First-principles data

When LiCrS2 (ordered NiAs type, P-3m1) is measured, the density is 3.26 g/cm³ (X-ray density, X-ray diffraction). PBEsol predicts that LiCrS2 [C2/m, no. 12] has an a-axis length of 5.819 Å, a lattice parameter b of 3.440 Å, a unit-cell edge length c of 5.958 Å, a ρ of 3.426 g/cm3, a nearest-neighbor distance averaged over all atoms of 2.418 Å and an angle β between the conventional lattice vectors a and c of 90.45 degrees. r²SCAN gives PbSn4Te5 [I4/mmm] a volume per atom of 32.9 Å3/atom. rigid-ion Morse (force field) predicts that BST50 (BaSrTi2O6) [Cm, no. 8] (+2% equibiaxial strain in (001)) (remark: doubtful) has an elastic strain energy of 6.837 meV per atom and an avg. in-plane stress (+ = tension) of 4.236 GPa. LDA gives Ti2TaNbSe8 [C2/m] an avg. NN distance at the Ti site (6 neighbors) of 2.504 Å. LDA predicts that Ni2CoPd [P-6m2, no. 187] has a density of states within about 0.2 eV of the Fermi energy of 1.327 states/eV per atom, a ⟨vF⟩ of 2.610 10⁵ m/s, a spin polarization near the Fermi level of -70.67 % and a maximum spin magnetic moment on a single atom of 1.792 Bohr magnetons. SevenNet-l3i5 (machine-learned potential) predicts that TlScSSe [R3m, no. 160] has a volume per atom of 25.1 Å3/atom. PBE+D3(BJ) gives PbCdSSe [P-6m2, no. 187] a volume per atom of 32.4 Å3/atom. r²SCAN predicts that AuCuSn2 [P3m1, no. 156] ([0001] axis strained by +2%, remaining dimensions unchanged) (remark: doubtful) has an elastic strain energy of 4.117 meV per atom. HSE06 predicts that Y2GaAlN4 [P3m1, no. 156] (pressure: 3 GPa) has a calculated Eg^dir of 2.549 eV. PBE gives Pb2ZrSnO6 [P4mm, no. 99] (ordering with P4mm symmetry, 67% of pairs unlike) a ρ of 8.206 g/cm3 and a nearest-neighbor distance averaged over all atoms of 2.156 Å. r²SCAN gives MgPtMnO4 [Imma, no. 74] (spin polarization neglected) a calculated band gap Eg of 0.00 eV. PBEsol gives BaSrRu2O6 [Amm2, no. 38] an a-axis length of 7.461 Å, a lattice parameter b of 3.247 Å, a unit-cell edge length c of 10.32 Å, a ρ of 6.946 g/cm3, a nearest-neighbor distance averaged over all atoms of 2.109 Å and a distance from strontium to the closest atom in its first coordination shell of 2.528 Å. PBE predicts that bismuth antimonate (BiSbO4) [I4_1/a, no. 88] (pressure: 2.5 GPa) (remark: doubtful) has a hole effective mass mh* harmonically averaged over directions of 1.505 m₀. MACE-MPA-0 (machine-learned potential) predicts that La3TiAl2O9 [P4/mmm] has an incompressibility of 199 GPa. PBE gives Li2Mg [Cmcm, no. 63] a ρ of 1.031 g/cm3, a nearest-neighbor distance averaged over all atoms of 2.939 Å, an a-axis length of 4.889 Å, a lattice parameter b of 10.22 Å, a unit-cell edge length c of 4.924 Å and an avg. NN distance at the Mg site (14 neighbors) of 3.186 Å. Experimentally, unstrained MoTe2 (P63/mmc) has a highest zone-centre phonon of 290 cm⁻¹ (micro-Raman). rev-vdW-DF2 gives α-molybdenum ditelluride (-2% equibiaxial strain in (0001)) (remark: without LO-TO splitting) a maximum zone-center phonon frequency (no LO-TO splitting) of 287 1/cm. r²SCAN+D3(BJ) gives In8TeS3Se4 [P3m1, no. 156] ([1-100] axis strained by +2%, remaining dimensions unchanged) a calculated band gap Eg of 0.51 eV. r²SCAN+SOC predicts that TiZrGe [Cmcm] (-2.4% biaxial strain in the (001) plane) has a DOS(EF) of 1.131 states/eV per atom. r²SCAN predicts that NaCl-type lithium bromide (remark: doubtful) has a hole effective mass mh* harmonically averaged over directions of 0.917 m₀. LAK predicts that chalcopyrite magnesium silicon nitride [I-42d, no. 122] (pressure: 5 GPa) has a volume per atom of 10.3 Å3/atom. As measured, LiAlO2 (R-3m) has a = 2.801, c = 14.214 Å (α, NaHF2 type) and a density of 3.41 g/cm³ (α). LDA predicts that alpha-LiAlO2 [R-3m] has an a-axis length of 2.779 Å, a unit-cell edge length c of 13.97 Å, a ρ of 3.516 g/cm3 and a nearest-neighbor distance averaged over all atoms of 1.942 Å. MACE-MPA-0 (machine-learned potential) gives TiWO5 [Amm2, no. 38] (+1.5% equibiaxial strain in (100)) a volume per atom of 13.9 Å3/atom. RPBE predicts that HfZrC2 [Fd-3m] (remark: doubtful: it includes the strain energy of another functional's geometry) has a formation enthalpy of -0.94 eV per atom. Measurements on SnTe (cubic, Fm-3m) find a bulk modulus of 45.7 GPa (single crystal, 80 K, from single-crystal elastic constants). r²SCAN gives tin telluride (SnTe) [P6_3/mmc, no. 194] (optimized from the NiAs prototype) an incompressibility of 40 GPa. PBE predicts that Ge3C [P63mc] has an incompressibility of 84 GPa. PBEsol gives Sc3RuC4 [Immm] (-3% biaxial strain in the (001) plane) (remark: doubtful) an elastic strain energy of 28.68 meV per atom. r²SCAN gives NbTi3Si2Ge2 [Pmmm, no. 47] (ε_[001] = +1.5%, uniaxial) a density of states within about 0.2 eV of the Fermi energy of 0.555 states/eV per atom, an elastic strain energy of 1.843 meV per atom and a stress along the uniaxial loading direction (positive for tension) of 2.252 GPa. PBEsol predicts that YSc2Al3N6 [C2/m, no. 12] (+1% equibiaxial strain in (001)) has a calculated Eg^dir of 1.725 eV. PBEsol predicts that HfZrSi4 [Pmma] (+0.5% biaxial strain in the (010) plane) has a calculated band gap Eg of 0.00 eV. PBE+U predicts that Na5Ni9O16 [P2/m, no. 10] has a maximum spin magnetic moment on a single atom of 1.760 Bohr magnetons. HSE06 gives a free-standing 2D crystal of tin monosulfide (SnS) an EA of 2.85 eV. LDA predicts that W3Ge2Si4 [Fmm2] (remark: doubtful: it includes the strain energy of another functional's geometry) has a formation enthalpy of -0.27 eV per atom.